First-principles data

| formula | symmetry | functional | volume per atom [Å^3/atom] | lab value |
|---|---|---|---|---|
| double perovskite Ba2MgMoO6 | - | DFT-r2SCAN | 13.3 | - |
| La4Pb5 | C2/m | DFT-r2SCAN | 33.2 | - |
| Y2Ni6Zn11 | R-3m | DFT-r2SCAN | 14.1 | - |
| EuPt2Al2 | P4/nmm | DFT-r2SCAN | 19.1 | - |
| Ca3Ti3Ni4Si4 | P-3m1 | DFT-PBE | 19.9 | - |
| scheelite-type rubidium perrhenate | - | r²SCAN+rVV10 | 18.1 | - |
| RbCr2HTe2 | P4/mmm | r²SCAN+rVV10 | 23.2 | - |
| TiOF2 (titanium oxyfluoride) | P3121 | r²SCAN+U | 13.9 | - |
| SrAg6O8 | Fm-3m | DFT-r2SCAN | 16.7 | - |
| GdVO4 (gadolinium vanadate) | P3121 | DFT-r2SCAN | 16.1 | GdVO4 (I41/amd): volume 13.86 Å³/atom (293 K, diffraction) |
| HoTi2B6 | P6/mmm | DFT-PBE | 9.6 | - |
| ZrVCo4Ga2 | P4/mmm | DFT-r2SCAN | 12.8 | - |
| Li3Sn | Fm-3m | DFT-PBE | 17.8 | - |
| Co3Ni2Rh | P-62m | r²SCAN+rVV10 | 11.2 | - |
| Mn2Si2P | P-4c2 | DFT-PBE | 12.2 | - |
| Ba2SrAs2 | P-3m1 | DFT-PBE | 36.9 | - |
| W4Al | R-3m | DFT-PBE | 15.9 | - |
| RbBaBi | P-62m | r²SCAN+rVV10 | 46.1 | - |
| Cs2MgVCl6 | P-3m1 | r²SCAN+rVV10 | 27.1 | - |
| Ti3NiGa2 | P-6m2 | DFT-r2SCAN | 15.2 | - |
| Rb2Ca2O3(O2)5 | Pm | DFT-PBE | 15.8 | - |
| AlB2-type ZrB2 | P6/mmm | DFT-PBE | 10.3 | volume 10.18 Å³/atom (diffraction) |
| wolframite-type nickel molybdate | P2/c | r²SCAN+U | 10.6 | - |
| RbBiO3 | Cmmm | r²SCAN+rVV10 | 15.6 | - |